{"compound": "CsKSe", "space_group": "F-43m, No. 216", "method": "SevenNet-0 (machine-learned potential)", "lowest zone-center optical phonon frequency (negative if imaginary) [cm-1]": 69.79}
{"compound": "Ge2Si5", "space_group": "Imm2, No. 44", "system": "C_Ge (site 4 of 4), 1 in 8", "method": "MS2", "remark": "doubtful: it includes the strain energy of another functional's geometry", "ΔE_sub [eV]": 1.38}
{"compound": "(111) CaF2-type cobalt disilicide surface", "system": "18.6 Å film", "method": "r²SCAN", "vacuum work function [eV]": 5.24, "measured": "CoSi2 (Fm-3m): work function 4.77 eV (photoemission in ultrahigh vacuum)"}
{"compound": "Ca2PI", "space_group": "R-3m", "system": "(11-20) surface, 8.6 Å film", "method": "r²SCAN", "IP [eV]": 3.94}